DFT results

α-titanium trichloride, 2D slab, number of layers: 2 by WC -> calculated band gap 0.00 eV
wurtzite ZnTe in P63mc, (11-20) surface, 4.3 Å film by HSE06@PBE -> calculated band gap 3.48 eV; vs measured: ZnTe (P63mc): optical gap = 3.13 eV (nanostructure, 1.5 nm, (11-20) face, UV-Vis absorption)
GeCr2SiSe6 in R3, 2D slab, number of layers: 2 by LDA -> calculated band gap 0.59 eV
HfNbAlC in P-3m1 by PBEsol -> calculated band gap 0.00 eV